DFT results

Formula; Symmetry; System; Theory; Volume per atom [A^3/atom]; measured
Mg5Se2Te3; C2/m; -; GGA-PBE; 24; -
Ba2Hf2O5S; Pmmm; P = 3 GPa; PET-OMat-S (machine-learned potential); 16; -
MgZnTi2O6; R3; -; MACE-MPA-0 (machine-learned potential); 11; -
AuNi9In2; Cmmm; P = 6 GPa; SevenNet-l3i5 (machine-learned potential); 12; -
orthorhombic BaI2; -; -; PBE+D3(BJ); 41; volume = 42.18 Å³/atom (diffraction)
Al6SiGe; P-6m2; uniaxial strain ∥ [1-100]: +3%; PET-OMAD-S (machine-learned potential); 16; -
Sn7Si; P-43m; -; DFT-LDA; 31; -
Li4CaCdSn2; R-3m; -; PBE+rVV10L; 20; -
TiNbRu2; P4/mmm; -; GGA-PBEsol; 15; -
TiO2-II; -; uniaxial strain ∥ [001]: -0.8%; MACE-MPA-0 (machine-learned potential); 11; unstrained TiO2 (P42/mnm): volume = 10.38 Å³/atom (diffraction)
Hf2CN; C2/m; -3% uniaxial strain along [100]; PET-OMat-S (machine-learned potential); 12; -
PtCu5Al2; R-3m; P = 2 GPa; r2SCAN meta-GGA; 12; -
LaYRu4Sb4; C2/m; +1.5% uniaxial strain along [001]; MACE-MPA-0 (machine-learned potential); 21; -
Co4GaGe3; R3; -1% isotropic strain within the (11-20) plane; CHGNet 0.3.0 (machine-learned potential); 12; -
FeNiSi2; P21; +3% uniaxial strain along [100]; GGA-PBE; 11; -
wurtzite AlP; P6_3mc; -; GFN1-xTB (tight binding); 22; -
Na6CS; P-6m2; -; GGA-PBEsol; 21; -
ideal beta-cristobalite GeO2; Fd-3m; -; r2SCAN meta-GGA; 21; GeO2 (P42/mnm): volume = 9.26 Å³/atom (diffraction)
Ba2SrTi3O9; Pmm2; uniaxial strain ∥ [001]: -1.2%; SevenNet-l3i5+D3(BJ) (machine-learned potential); 13; -
NbSiC2; P3m1; -; GGA-PBEsol; 12; -
TiTa5C6; P-3m1; -; GGA-PBEsol; 11; -
Br2Cl3F3; Cm; uniaxial strain ∥ [010]: -3.6%; PET-MAD-S 1.6+D3(BJ) (machine-learned potential); 20; -
PdNiSi2; P4mm; P = 4.5 GPa; GGA-PBEsol; 12; -
AuCu3Sn4; P2/m; -0.8% isotropic strain within the (001) plane; SevenNet-0 (machine-learned potential); 20; -
CuInNF; P3m1; -; r2SCAN meta-GGA; 15; -
Cs2AgYBr6; Fm-3m; -; GGA-PBE; 36; -
Sn5S4Se; Immm; +1% isotropic strain within the (001) plane; PET-MAD-S 1.6 (machine-learned potential); 26; -
PtCrO2; C2/m; uniaxial strain ∥ [001]: +1.5%; GGA-PBE; 11; -
Sn2SeTe; R-3m; -; DFT-LDA; 28; -
IrAgCuIn; Pmmm; -0.75% isotropic strain within the (001) plane; GGA-PBEsol; 15; -
NiAs-type SnCu; P63/mmc; -; r2SCAN meta-GGA; 19; volume = 19.33 Å³/atom (diffraction)
YMn4As12; Im-3; -; GGA-PBE; 18; -